Calculated properties

Formula; Symmetry; System; Functional; Remark; Result; experiment
HfTi2VO8; Pm, #6; +2.4% [100] uniaxial strain; DFT (PBEsol); -; magnetic moment per atom 0.1 Bohr magnetons per atom; -
ordered GeS0.25Se0.25Te0.5; C2/m, #12; -; PET-OMAD-S (machine-learned potential); without LO-TO splitting; highest-frequency Γ mode without LO–TO splitting 172 cm^-1; -
LiRhIn2; Fm-3m; -; DFT (PBEsol); -; enthalpy of formation -0.4 eV/atom; -
CsCdF2I; Pmmm, #47; -1% biaxial strain parallel to (001); DFT (PBE); -; calculated bandgap 2.2 eV; -
Ti5SnN6; C2/m; +1.5% biaxial strain in the (001) plane; PET-MAD-S 1.6 (machine-learned potential); -; "elastic strain energy 7.065 meV per atom; average in-plane stress (σxx + σyy)/2 (tensile > 0) 7.291 GPa"; -
Li2ScYS4; C2/m, #12; lattice parameters set to Li2ScBiS4 values; DFT (LDA); -; hole effective mass mh* harmonically averaged over directions 0.916 m₀; -
NbRe3; Cmmm, #65; -; DFT (PBEsol); -; cell volume per atom 15 Å³ per atom; -
CSi7; Pm, #6; -; DFT (PBEsol); doubtful: it includes the strain energy of another functional's geometry; enthalpy of formation 0.1 eV/atom; -
MgSnPbBr6; P312; at 6 GPa; HSE06@PBE; -; calculated bandgap 2.3 eV; -
PdNi; P-6m2, #187; -; DFT (PBEsol); -; "aggregate compressional wave velocity VP 5.209 km/s; speed of sound (shear waves, polycrystal) 2.448 km/s; elastic-constant Debye temperature TD 351.1 K"; -
Hg7ZnSe3Te5; R3m; +2.25% biaxial strain in the (0001) plane, other dimensions held; DFT (PBEsol); -; "⟨dNN⟩ 2.736 Å; shortest bond length from Zn to its first coordination sphere 2.656 Å; distance from zinc to the furthest atom in its first coordination sphere 2.747 Å"; -
CoPtSi2; Pm; at 6 GPa; DFT (r2SCAN); -; near-Fermi-level density of states (DOS, window half-width ≈ 0.4 eV) 0.201 states/eV per atom; -
SbGaPAs; R3m, #160; -; DFT (PBE); -; lowest zone-centre optic mode frequency (negative when imaginary) -53.74 cm^-1; -
Mg2TlAl; F-43m, #216; -; DFT (PBE); -; cell volume per atom 23 Å³ per atom; -
Zr; Fm-3m, #225; -; rev-vdW-DF2; doubtful: it includes the strain energy of another functional's geometry; relative energy E_rel (reference: P6/mmm structure) 41.92 meV per atom; -
Hf5CrN6; P4/mmm, #123; -; DFT (PBEsol); -; cell volume per atom 11 Å³ per atom; -
CrVCN; P4/mmm, #123; -; DFT (LDA); doubtful; magnetic moment per atom 0.0 Bohr magnetons per atom; -
CoZnO2; R-3m, #166; initial structure: C2/m; rigid-ion Morse (force field); -; cell volume per atom 9 Å³ per atom; -
Nb3W3Co6Ag; Cm, #8; [010], [001] shear strain component = +6.75%; DFT (r2SCAN); -; "near-Fermi-level density of states (DOS, window half-width ≈ 0.4 eV) 1.016 states/eV per atom; elastic strain energy 18.82 meV per atom; τ 6.533 GPa"; -
ordered Mg0.25Cd0.25Zn0.5Se; P3m1, #156; -; DFT (LDA); -; hole effective mass mh* harmonically averaged over directions 0.372 m₀; -
ordered Sc0.8In0.2N; Immm, #71; -0.75% biaxial strain parallel to (100); DFT (PBEsol); doubtful: the differences between the cells may be largely numerical noise or rounding; me* 0.29 m₀; -
Mn6Co2CN; P4/mmm; -; DFT (PBE); -; "density 6.992 g/cm^3; ⟨dNN⟩ 2.071 Å; cell parameter a 3.834 Å; length of lattice vector c 7.650 Å; average distance from the Co site to its 12 nearest neighbors 2.709 Å"; -
ordered Cd0.5Zn0.5S0.5Se0.5; P3m1, #156; +1% biaxial strain parallel to (0001); PBEsol+U; -; calculated minimum direct band gap 0.705 eV; Cd0.5Zn0.5S0.5Se0.5 (wurtzite, P63mc): band gap = 2.43 eV (film, 300 K, optical transmission)
TiMo3N4; P-3m1, #164; +1% biaxial strain parallel to (0001); SevenNet-l3i5 (machine-learned potential); -; cell volume per atom 10 Å³ per atom; -